DFT results

Task: estimate the r2SCAN meta-GGA result for the Ba-Pt-Cd compound BaPt4Cd [F-43m] (+2% biaxial strain in the (001) plane, other dimensions held).
Answer: mean NN distance 2.911 Å, min. Ba–1NN distance 3.247 Å and longest Ba–neighbour distance in the first coordination sphere 3.411 Å

Q: What does MACE-MPA-0 (machine-learned potential) give for Ca2CuO4 [I4/mmm]?
A: The bulk modulus B is 118 GPa.

Task: estimate the DFT (PBEsol) result for rock-salt scandium(III) nitride [Fm-3m] (remark: without LO-TO splitting).
Answer: maximum zone-center phonon frequency (no LO-TO splitting) 305 cm⁻¹
As measured, ScN (Fm-3m) has a highest zone-centre phonon of 340.7 cm⁻¹ (film, spectroscopic ellipsometry).

Q: What does r2SCAN meta-GGA give for Ba4Pb2BiAsSb2 [Pm]?
A: The ρ is 5.975 g/cm3, the mean NN distance is 3.107 Å, the a-axis lattice constant is 9.240 Å, the cell length b is 4.688 Å, the c-axis lattice parameter is 10.07 Å and the angle between the a and c axes of the conventional cell is 108.2 deg.